According to r2SCAN, K4STe in R-3m has a ρ of 2.210 g/cm^3, a mean NN distance of 3.275 Å, an a-axis lattice constant of 5.521 Å, a lattice parameter c of 26.98 Å and a mean distance d$_{avg}$ of the 10 nearest atoms from the K site of 3.697 Å.
At the r2SCAN level, Cu2CdSnSe3S in Cm shows a ρ of 5.501 g/cm^3, a mean NN distance of 2.396 Å, an a-axis lattice constant of 8.172 Å, a b-axis lattice constant of 8.183 Å, a lattice parameter c of 6.965 Å and a lattice angle β of the conventional cell of 125.6 deg.
According to r2SCAN, InAl$_{3}$Mg$_{2}$Se$_{8}$ in R$\bar{3}$m has a ρ of 4.486 g/cm^3, a mean NN distance of 2.574 Å, an a-axis lattice constant of 7.664 Å, a lattice parameter c of 19.12 Å, a mean bond length at the Al site for 6-fold coordination of 2.584 Å and a mean bond length at the In site for 6-fold coordination of 2.721 Å.
According to r2SCAN, Co$_{2}$PtSi$_{2}$ in P4/mbm has a ρ of 10.54 g/cm^3, a mean NN distance of 2.376 Å, an a-axis lattice constant of 6.612 Å, a lattice parameter c of 2.660 Å and a mean distance d$_{avg}$ of the 13 nearest atoms from the Co site of 2.581 Å.
According to r2SCAN+rVV10, In$_{2}$As$_{2}$STe$_{5}$ in R3m has a ρ of 6.190 g/cm^3, a mean NN distance of 2.822 Å, an a-axis lattice constant of 4.087 Å, a lattice parameter c of 58.40 Å and an average distance from the In site to its first coordination shell of 2.844 Å.
According to r2SCAN, AlNiCu in P4mm has a ρ of 6.939 g/cm^3, a mean NN distance of 2.459 Å, an a-axis lattice constant of 2.940 Å, a lattice parameter c of 8.261 Å and a mean distance d$_{avg}$ of the 12 nearest atoms from the Al site of 2.628 Å.
In the lab, NaYSe2 (R-3m) shows a = 4.118, c = 20.82 Å (NaFeO2 type). According to PBEsol, NaYSe2 in R-3m has a ρ of 4.494 g/cm^3, a mean NN distance of 2.885 Å, an a-axis lattice constant of 4.086 Å, a lattice parameter c of 20.68 Å and a mean distance d$_{avg}$ of the 6 nearest atoms from the Y site of 2.846 Å.
In experiments on SF6 (phase not stated) at ambient pressure, the density is 2.51 g/cm³ (solid). At the HSE06+D3 level, bcc SF$_{6}$ (P = 2 GPa) shows a ρ of 2.821 g/cm^3, a mean NN distance of 1.559 Å, a minimum first-shell distance around S of 1.559 Å and a maximum first-shell bond length around sulfur of 1.559 Å.
According to r2SCAN, BaSrMg4 in Imm2 has a ρ of 2.574 g/cm^3, a mean NN distance of 3.286 Å, an a-axis lattice constant of 5.481 Å, a b-axis lattice constant of 8.720 Å, a lattice parameter c of 8.699 Å and a mean distance d$_{avg}$ of the 4 nearest atoms from the Mg site of 3.121 Å.
At the r2SCAN level, Pd$_{3}$Cu in I4/mmm shows a ρ of 11.23 g/cm^3, a mean NN distance of 2.695 Å, an a-axis lattice constant of 3.811 Å, a lattice parameter c of 7.794 Å and a mean distance d$_{avg}$ of the 12 nearest atoms from the Cu site of 2.715 Å.
According to r2SCAN, Ti6TaSiC4 in P-6m2 has a ρ of 6.035 g/cm^3, a mean NN distance of 2.229 Å, an a-axis lattice constant of 3.044 Å, a lattice parameter c of 18.66 Å and a mean distance d$_{avg}$ of the 12 nearest atoms from the Ta site of 3.040 Å.
According to r2SCAN, Ta3RuCd2 in P4/mmm has a ρ of 13.46 g/cm^3, a mean NN distance of 2.806 Å, an a-axis lattice constant of 2.908 Å, a lattice parameter c of 12.67 Å and an average distance from the Ta site to its first coordination shell of 2.969 Å.
At the r2SCAN level, AlAg$_{4}$Y in F$\bar{4}$3m shows a ρ of 7.819 g/cm^3, a mean NN distance of 2.894 Å, an a-axis lattice constant of 7.747 Å and a mean distance d$_{avg}$ of the 16 nearest atoms from the Al site of 3.247 Å.
According to PBEsol, SnAu$_{4}$Sb in P4mm has a ρ of 14.15 g/cm^3, a mean NN distance of 2.810 Å, an a-axis lattice constant of 4.096 Å, a lattice parameter c of 7.193 Å and an average distance from the Au site to its first coordination shell of 2.940 Å.
At the PBEsol level, Al$_{4}$AsP$_{3}$ in P3m1 shows a ρ of 2.719 g/cm^3, a mean NN distance of 2.383 Å, an a-axis lattice constant of 3.898 Å, a lattice parameter c of 12.80 Å and a mean distance d$_{avg}$ of the 4 nearest atoms from the P site of 2.379 Å.
At the PBEsol level, In$_{2}$AgNi$_{3}$Au$_{2}$ in C222 shows a ρ of 12.46 g/cm^3, a mean NN distance of 2.715 Å, an a-axis lattice constant of 5.510 Å, a b-axis lattice constant of 7.945 Å, a lattice parameter c of 5.526 Å and a mean bond length at the Ag site for 12-fold coordination of 2.790 Å.
At the r2SCAN level, Na3AgTe in P63/m shows a ρ of 3.457 g/cm^3, a mean NN distance of 2.895 Å, an a-axis lattice constant of 8.145 Å, a lattice parameter c of 5.092 Å and a mean distance d$_{avg}$ of the 4 nearest atoms from the Na site of 3.188 Å.
In experiments on RuSbAs (loellingite, Pnnm), the density is 8.45 g/cm³ (298 K). At the r2SCAN level, RuSbAs in Pmn2$_{1}$ shows a ρ of 8.607 g/cm^3, a mean NN distance of 2.524 Å, an a-axis lattice constant of 3.117 Å, a b-axis lattice constant of 5.703 Å, a lattice parameter c of 6.463 Å and a mean distance d$_{avg}$ of the 6 nearest atoms from the Ru site of 2.567 Å.
According to PBEsol, HfRbCsBr$_{6}$ in I$\bar{4}$ has a ρ of 4.761 g/cm^3, a mean NN distance of 2.854 Å, an a-axis lattice constant of 7.557 Å, a lattice parameter c of 10.71 Å, a mean bond length at the Rb site for 12-fold coordination of 3.781 Å and a mean bond length at the Cs site for 12-fold coordination of 3.781 Å.
According to HSE06, TiMgLi$_{2}$Se$_{4}$ in I$\bar{4}$ has a ρ of 3.348 g/cm^3, a mean NN distance of 2.460 Å, an a-axis lattice constant of 5.937 Å, a lattice parameter c of 11.31 Å and a mean distance d$_{avg}$ of the 4 nearest atoms from the Ti site of 2.386 Å.
At the r2SCAN level, Pd$_{3}$NaB in P6/mmm shows a ρ of 7.951 g/cm^3, a mean NN distance of 2.256 Å, an a-axis lattice constant of 5.560 Å, a lattice parameter c of 5.509 Å and a mean distance d$_{avg}$ of the 2 nearest atoms from the Pd site of 2.132 Å.
According to r2SCAN, GaPtZrLi in F$\bar{4}$3m has a ρ of 9.607 g/cm^3, a mean NN distance of 2.731 Å, an a-axis lattice constant of 6.308 Å and a mean distance d$_{avg}$ of the 8 nearest atoms from the Ga site of 2.731 Å.
When VBiO4 (I41/amd) is measured, the density is 6.25 g/cm³ (dreyerite, X-ray) and a = 7.305, c = 6.463 Å (300 K, synchrotron powder XRD). According to PBEsol, zircon-type VBiO$_{4}$ has a ρ of 6.297 g/cm^3, a mean NN distance of 1.825 Å, an a-axis lattice constant of 7.304 Å, a lattice parameter c of 6.405 Å and a mean distance d$_{avg}$ of the 8 nearest atoms from the Bi site of 2.439 Å.
According to r2SCAN, HfFe5 in F-43m (+3.6% uniaxial strain along [110]) has a ρ of 9.340 g/cm^3, a mean NN distance of 2.537 Å, a minimum first-shell distance around Fe of 2.402 Å, a maximum first-shell bond length around iron of 3.014 Å and a mean ε$_{trans}$ of -0.871 %.